Computed values

Within OFR2, Ag3CuAl2 [P3m1] is found to have a volume of 16 Å³ per atom.
AlPt2SrTi [No. 119] was studied in vdW-DF3-opt1, where its volume equals 20 Å³ per atom.
Within DFT (r2SCAN), C3TiVW [No. 174] is found to have a volume of 10 Å³ per atom.
KLaS2 [No. 166] (under uniaxial strain of +3% in the [1-100] direction) was studied in PET-OMat-S (machine-learned potential), where its volume equals 30 Å³ per atom. Experiment gives unstrained KLaS2 (R-3m) a volume of 28.79 Å³/atom (300 K, diffraction).
Within DFT (LDA), AsGa2In2Sb3 [No. 156] is found to have a volume of 29 Å³ per atom.
Within DFT-PBEsol, Ag2Bi2K3Rb [No. 6] is found to have a volume of 36 Å³ per atom.
ZrPd [P4/nmm] was studied in MS-B86bl, where its volume equals 19 Å³ per atom.
SrMgAg5 [I-4m2] was studied in hybrid DFT (HSE06), where its volume equals 21 Å³ per atom.
Within hybrid DFT (HSE06), TaTe4 [No. 124] is found to have a volume of 30 Å³ per atom. In experiments on TaTe4 (P4cc), the volume is 28.89 Å³/atom (diffraction).
TaNbCu3In3 [P4mm] was studied in PET-OMAD-S (machine-learned potential), where its volume equals 17 Å³ per atom.
Au2In2Sb [No. 164] was studied in BEEF-vdW, where its volume equals 26 Å³ per atom.
Within DFT (r2SCAN), Pt3V2Zn [No. 123] is found to have a volume of 14 Å³ per atom.